Within PET-OMat-S (machine-learned potential), Al2GaBN4 (I-4, #82) is found to have a lowest ω_opt(Γ) (< 0 if imaginary) of 273.9 cm^-1.
PdKCsGe2 (P-6m2, #187) (under biaxial strain of +2% in the (10-10) plane) was studied in HSE06 hybrid DFT, where its volume per atom equals 44.7 Å^3/atom.
Within DFT (PBEsol), TaLaO4 (I41/a, #88) (at a pressure of 1.5 GPa) is found to have a static dielectric constant κ of 18.1. In experiments on TaLaO4 (monoclinic P21/c) at ambient pressure, the static permittivity is 21.2 (ceramic, 300 K, infrared reflectivity fit).
Within r2SCAN meta-GGA, Ag2RuSc3 (P4/mmm, #123) (uniaxial strain ε = +1% along [001]) is found to have a density of states within about 0.2 eV of the Fermi energy of 0.624 states/eV per atom, an elastic strain energy of 0.590 meV atom⁻¹ and a σ_uniaxial (tensile > 0) of 0.933 GPa.
Within r2SCAN meta-GGA, ScCoZn (Imma) is found to have a density of states within about 0.2 eV of the Fermi energy of 0.638 states/eV per atom, a shear modulus (VRH average) of 61.18 GPa, a Young's modulus (Voigt–Reuss–Hill average) of 158.5 GPa, a Poisson's ratio (Voigt–Reuss–Hill average) of 0.295, a longitudinal wave velocity of the polycrystalline aggregate of 5.721 km/s and a polycrystalline transverse sound velocity of 3.083 km/s.
FeCl4 (Cmmm, #65) was studied in DFT-LDA, where its highest spin moment of any atom equals 1.558 Bohr magnetons.
Within MACE-MPA-0 (machine-learned potential), Nb2TiCN2 (I4/mmm, #139) is found to have an E_form of -1.02 eV/atom.
BaFeSeO6 (P312) (on the lattice of BaFeTeO6) was studied in PBEsol+SOC, where its largest orbital moment magnitude on any atom equals 0.006 Bohr magnetons.
Within PBE0-1/3, SnCdO3 (R3c, #161) is found to have a theoretical Eg (direct) of 3.985 eV. When SnCdO3 (Pnma) is measured, the band gap is 3.0 eV (powder).
AlTi (P21/m, #11) was studied in HSEsol (remark: doubtful), where its avg. Fermi velocity vF equals 2.829 10⁵ m/s.
AuLiBa2As2 (P-6m2, #187) was studied in r²SCAN+SOC, where its density of states within about 0.2 eV of the Fermi energy equals 0.024 states/eV per atom.
Within r2SCAN meta-GGA, Co2WTi3 (P4/mmm, #123) is found to have a density of states within about 0.4 eV of the Fermi energy of 0.882 states/eV per atom.
Within DFT (PBEsol), RuTi3 (P4/mmm, #123) is found to have a phonon-limited basal-plane resistivity at room temperature of 30.82 μΩ cm, a phonon-limited resistivity along the c axis at room temperature of 47.84 μΩ cm, an electron-phonon coupling strength λ of 0.793 and a conduction-electron mean free path at room temperature of 2.729 nm.
Sn2ZrS4Se2 (Cm, #8) was studied in rVV10 (remark: without LO-TO splitting), where its top zone-centre optical mode equals 310 cm^-1.
Ti4N (Cmmm, #65) was studied in HSE12s, where its theoretical band-gap energy equals 0.00 eV.
TaNb2HfC4 (P2/m, #10) was studied in HSEsol, where its theoretical band-gap energy equals 0.00 eV.
rock salt ZrN (Fm-3m, #225) (+2.4% [001] uniaxial strain, lateral dimensions fixed) was studied in r2SCAN meta-GGA, where its mean nearest-neighbor separation equals 2.293 Å, its shortest Zr–neighbor distance in the first coordination shell equals 2.293 Å and its largest Zr–ligand distance in the first coordination shell equals 2.348 Å.
Within optB88-vdW, eta-Sn4Au (Ccce, #68) (under biaxial strain of +1.6% in the (001) plane) is found to have a lowest ω_opt(Γ) (< 0 if imaginary) of 29.54 cm^-1.
Within HSE06 hybrid DFT, GeSb2Se4 (R-3m, #166) (at a pressure of 1 GPa) is found to have a theoretical band-gap energy of 0.28 eV.
Within PET-MAD-S 1.6 (machine-learned potential), AlAuS2 (R-3m, #166) is found to have a lowest ω_opt(Γ) (< 0 if imaginary) of 86.36 cm^-1.
Ga6AlP3Bi4 (R3m, #160) was studied in PET-OMAD-S (machine-learned potential), where its stiffness matrix element C44 equals 20.28 GPa, its Poisson's ratio (Voigt–Reuss–Hill average) equals 0.312, its longitudinal wave velocity of the polycrystalline aggregate equals 3.611 km/s, its polycrystalline transverse sound velocity equals 1.889 km/s and its elastic Debye temperature θD equals 211.6 K.
MoPbF6 (R-3, #148) was studied in DFT (PBEsol), where its density of states within about 0.2 eV of the Fermi energy equals 0.962 states/eV per atom, its spin polarisation near the Fermi level equals 100 %, its shear modulus (VRH average) equals 6.55 GPa, its Young's modulus (Voigt–Reuss–Hill average) equals 13.39 GPa, its stiffness matrix element C11 equals 11.89 GPa and its stiffness matrix element C12 equals -4.87 GPa.
Within vdW-DF3-opt1, coesite (SiO2) (C2/c) (+1% biaxial strain in the (010) plane) is found to have an elastic strain energy of 1.554 meV atom⁻¹ and a mean in-plane stress (negative in compression) of 2.208 GPa.
Within DFT (PBEsol), Zn5S4Te (R3m) is found to have a B0 of 70 GPa.